DFT results

Within GGA-PBEsol, Ag2NaKC4N4 in P2/m (at 6 GPa) (remark: without LO-TO splitting) is found to have a highest zone-center phonon of 2180 cm⁻¹.
Within GGA-PBEsol, Gd3PdRh5In3 in Imm2 is found to have a volume of 18.0 Å³ per atom.
Within PET-MAD-S 1.6 (machine-learned potential), A15 PtMo3 is found to have a volume of 15.5 Å³ per atom. Experiment gives it a volume of 15.50 Å³/atom (diffraction).
Within r²SCAN, SrBaNBr in R-3m is found to have a lowest optical phonon at the zone centre (negative if imaginary) of 36.04 cm⁻¹, a mean electronic relative permittivity of 4.800 and a long-wavelength refractive index (mean over directions) of 2.191.
Within WC, Cs2TeSOF4 in Cm (remark: doubtful: it includes the strain energy of another functional's geometry) is found to have a formation energy of -1.90 eV per atom.
Within PBEsol+D3(BJ), Bi2Al5AsSe3 in Pmm2 is found to have a formation energy of -0.27 eV per atom.
AgLuS2 in C2 was studied in GGA-PBEsol, where its electron effective mass equals 0.45 electron masses.
CuW in P4/mmm (on the lattice of WIr) was studied in r²SCAN, where its resistivity times mean free path, ρλ (in the basal plane) equals 7.410 10⁻¹⁶ Ω m² and its resistivity times mean free path, ρλ (along c) equals 11.40 10⁻¹⁶ Ω m².
Within rigid-ion Morse (force field), alpha-PbO2-type GeO2 (-1.5% biaxial strain in the (001) plane) is found to have a volume of 9.2 Å³ per atom. Experimentally, unstrained GeO2 (P42/mnm) has a volume of 9.20 Å³/atom (diffraction).
AlGa2PN2 in P3m1 was studied in GGA-PBEsol (remark: without LO-TO splitting), where its highest zone-center phonon equals 704 cm⁻¹.
cotunnite-type CaF2 was studied in HSE, where its computed smallest direct gap equals 9.832 eV. Experiment gives CaF2 (Fm-3m) a smallest direct gap of 12.1 eV (far-UV reflectance).
Within SevenNet-l3i5 (machine-learned potential), NbWMo4 in Cmmm is found to have a bulk modulus of 257 GPa.
Within HSE, CaAgZn2Al in Imm2 is found to have a computed band gap of 0.00 eV.
Within HSE06+BSE, w-AlN (-3.6% biaxial strain in the (10-10) plane) is found to have a refractive index at 589 nm with excitons of 2.206. When unstrained AlN (wurtzite, P63mc) is measured, the refractive index is 2.2 (300 K).
Within HSE, CuCsF5 in C2/m (on the lattice of CsAgF5) (remark: without LO-TO splitting) is found to have a highest zone-center phonon of 682 cm⁻¹.
Ca3LaSrBa in I4/mmm was studied in PET-OMat-S (machine-learned potential), where its formation energy equals 0.08 eV per atom.